Calculated properties

AgTlTe in Pnma by r2SCAN → volume 28.5 Å³ per atom [measured: volume 27.44 Å³/atom (diffraction)]
Cd3Hg3S3Se2Te in Cm, monoclinic by r2SCAN → volume 28.4 Å³ per atom
BaCaO6RaS in F-43m, cubic by PBEsol+D3(BJ) → volume 12.7 Å³ per atom
calcium indium oxide (CaIn2O4) in P2_1/m, monoclinic by MACE-MPA-0 (machine-learned potential) → volume 14.8 Å³ per atom
AlInSSe2 in Cc, monoclinic by r2SCAN+D3(BJ) → volume 26.1 Å³ per atom
ordered Mg0.5Hg0.5GeAs1.5P0.5 in P1, triclinic by r2SCAN → volume 24.2 Å³ per atom
Ga2Pt3Sr in P6/mmm, hexagonal by optB86b-vdW → volume 18.5 Å³ per atom
AsHInRb in P3m1, trigonal by HSE06 → volume 26.5 Å³ per atom
Al8NiPt3 in Pm-3m, cubic by r2SCAN+rVV10 → volume 16.5 Å³ per atom
LaO10Pd4Y3 in Pm, monoclinic, (001) biaxial strain, ε = -1.2% by r2SCAN → volume 12.7 Å³ per atom
Sr2FeAuP2 in P-6m2 by PBEsol (remark: not the ground state) → volume 21.4 Å³ per atom
V2MoMn in F-43m by mBEEF → volume 12.8 Å³ per atom